First-principles data

Sb2Te3, sheet by PET-OMat-S+D3(BJ) (machine-learned potential) → ΔEf 0.03 eV per atom
rutile GeO2(0 0 1) slab, 4.3 Å thick layer by DFT-PBEsol → theoretical band-gap energy 0.54 eV; vs experiment: bulk GeO2 (rutile, P42/mnm): band gap 4.68 eV
orthorhombic ordered PtGe0.5Si0.5 in Pmn21 by AM05 (remark: doubtful: it includes the strain energy of another functional's geometry) → ΔEf -0.60 eV per atom
orthorhombic Ti2CSi(1 0 0) slab in Pmn21, 6.0 Å thick layer by r2SCAN+rVV10 → DOS near EF (about ±0.2 eV) 0.336 states/eV per atom
tetragonal HfSrO3 in P4/mbm by SevenNet-l3i5 (machine-learned potential) → ΔEf -3.39 eV per atom; vs experiment: HfSrO3 (Pnma): formation enthalpy -1784 kJ/mol (298 K, Kubaschewski's thermochemical tables)
CaZnF4 in Cmmm, (010) surface, 7.1 Å film by vdW-DF-cx → ionization energy 8.20 eV
orthorhombic Ga2AlP3(1 0 0) slab in Cmc21, 11.6 Å thick layer by PBE0@PBE → theoretical smallest valence-to-conduction band gap at the same k-point 3.131 eV
delta-GaSe in P63mc, sheet, 2 layers by PBE+D3(BJ) → avg. NN distance rNN 2.462 Å, height difference Δz between the highest and lowest atoms 12.76 Å, average layer-to-layer distance 7.949 Å
tetragonal Ti2HfN3(1 1 0) slab in I4/mmm, 8.7 Å thick layer by DFT-PBE (remark: doubtful: it includes the strain energy of another functional's geometry) → surface energy σ 1.32 J m-2
SnS2, sheet by DFT-r2SCAN → ionization energy 7.07 eV
monoclinic SnZnCs6S6 in Cm by DFT-PBEsol → a-axis length 9.153 Å, lattice parameter b 13.68 Å, c-axis lattice parameter 8.176 Å
orthorhombic InOBr in Pmmn, sheet, 2-layer stack by HSE06@PBE → E_vac − E_CBM 4.69 eV
VScSi4, (110) film, thickness t ≈ 8 Å (ordered-cell indices), Y substitution at the outermost Sc sites by DFT-PBEsol (remark: doubtful: the cells may differ in a second way, such as a distortion that only some of them made, so their differences needn't come from the stated change) → electron work function 3.92 eV
Ga3AlAs3Sb in P3m1, (11-20) surface, 8.3 Å film by PBE+D4 → E_vac − E_CBM 3.78 eV
orthorhombic PtSi in Pnma by DFT-PBEsol → DOS near EF (about ±0.4 eV) 0.240 states/eV per atom
tetragonal Zn2Na2AsSb in P4mm, neutral point defect Zn_Na (9-fold site), pure-element reservoirs, 24-atom supercell by DFT-PBE (remark: doubtful: it includes the strain energy of another functional's geometry) → defect formation energy 1.70 eV
In4Ga2Se5S in Cm, sheet, 1 layer by PBE+D3(BJ) (remark: doubtful) → E_vac − E_CBM 4.32 eV
InAlPAs in R3m, Sn substituting for In, under -1.5% of biaxial strain in the (0001) plane (on the ordered crystal's own axes), 1 in 7 by DFT (LDA) → theoretical largest energy gap near the Fermi level 0.537 eV, theoretical HOMO-LUMO gap 0.000 eV
monoclinic SnZrS2Se2 in Pm, neutral point defect Sn_Se (next to 2 Sn and 1 Zr), pure-element reservoirs, 24-atom supercell by DFT-PBE (remark: doubtful: it includes the strain energy of another functional's geometry) → defect formation energy 0.62 eV
rhombohedral ordered Hf0.5Ti0.5C(11-20) slab in R-3m, 7.8 Å thick layer by DFT (LDA) → electron work function 4.13 eV
monoclinic Ag3Ni2(1 0 0) slab in C2/m, 7.6 Å thick layer by DFT-PBEsol (remark: doubtful) → DOS near EF (about ±0.2 eV) 0.901 states/eV per atom, spin polarization near the Fermi level -29.76 %
monoclinic Ni4Pt in C2/m by MACE-MPA-0 (machine-learned potential) → wavenumber of the lowest-lying optical phonon at the Brillouin zone centre (negative if imaginary) 113.1 cm⁻¹
vacancy-ordered double perovskite SnCs2Cl6(1 1 0) slab in Fm-3m, 7.3 Å thick layer by vdW-DF-cx → theoretical smallest valence-to-conduction band gap at the same k-point 2.869 eV; vs experiment: bulk SnCs2Cl6 (Fm-3m): optical gap 4.89 eV (powder, diffuse reflectance)
hexagonal InSc2 in P63/mmc by DFT (LDA) → DOS near EF (about ±0.2 eV) 1.401 states/eV per atom